Formula  Symmetry  System  Functional  Remark  Result  experimental value
NdBi2O4Cl  P4/mmm  -  MACE-MPA-0 (machine-learned potential)  -  volume 18.1 Å³/atom  volume = 17.16 Å³/atom (diffraction)
LiNGeO  R-3  -  mBJ  -  hole mass (harmonic mean over directions) 1.637 m_e  -
AgFr2Cl6  Fm-3m  at a pressure of 4.5 GPa  PET-MAD-S 1.6 (machine-learned potential)  -  volume 26.4 Å³/atom  -
Zn3Li4  I4/mmm  -  DFT-PBEsol  -  volume 15.1 Å³/atom  -
SrFeN2  Cmce  +1.5% biaxial strain in the (100) plane  DFT-r2SCAN  -  lattice constant a 5.463 Å; lattice constant b 11.14 Å; lattice constant c 7.466 Å; density 5.015 g/cm³; mean distance to the nearest neighbour 1.962 Å; shortest distance from Fe to its first shell of neighbours 1.739 Å  -
zinc-blende indium(III) antimonide  -  ε_biax = +1.6% in the (110) plane  DFT (LDA)  -  energy relative to the unstrained cell 4.435 meV/atom; mean in-plane stress, positive in tension 1.374 GPa  -
Cu4BeS5  R3m  +1% (11-20) biaxial strain, out-of-plane dimension fixed  DFT-r2SCAN  -  density of states within about 0.2 eV of the Fermi level 0.652 states/eV per atom; energy relative to the unstrained cell 1.895 meV/atom; mean in-plane stress, positive in tension 2.038 GPa  -
Pd2Co3Ge3  P3m1  -  DFT (LDA)  -  density of states within about 0.2 eV of the Fermi level 0.835 states/eV per atom; spin polarisation near the Fermi level -17.55 %; largest spin moment on one atom 1.009 μB; magnetocrystalline anisotropy (positive for an easy axis) -0.009 meV/atom; magnetocrystalline anisotropy per volume (positive for an easy axis) -0.115 MJ/m³; orbital moment of the most magnetic element 0.048 μB  -
RuNiPtGa  F-43m  -  DFT-PBEsol  -  density of states within about 0.2 eV of the Fermi level 1.462 states/eV per atom; mean Fermi velocity 1.649 10⁵ m/s  -
V3B2  P4/mbm  +1.6% (001) biaxial strain, out-of-plane dimension fixed  vdW-DF-cx  -  density of states within about 0.2 eV of the Fermi level 0.404 states/eV per atom  -
Sn2CuV  P4/mmm  -  N12  not the ground state; doubtful  elastic Debye temperature 208.2 K  -
Ga2AgLaMg  I-4m2  -  DFT-r2SCAN  -  formation energy -0.52 eV/atom  -
C2H5O3Re  P2_1/c  at a pressure of 1.5 GPa  rVV10  doubtful  hole mass (harmonic mean over directions) 5.798 m_e  -
C2H6Cl5SeTa  Cmc2_1  ε_biax = +1% in the (001) plane  r²SCANh  -  theoretical smallest direct gap 3.260 eV  -
LiLa2TaO6  P21/c  +3.6% shear strain between [100] and [010]  DFT-PBEsol  -  energy relative to the unstrained cell 2.460 meV/atom; shear stress 1.723 GPa  -
AuAlF6  R-3  -  SevenNet-l3i5 (machine-learned potential)  -  lowest optical phonon at the zone centre (negative if imaginary) -54.21 cm⁻¹  -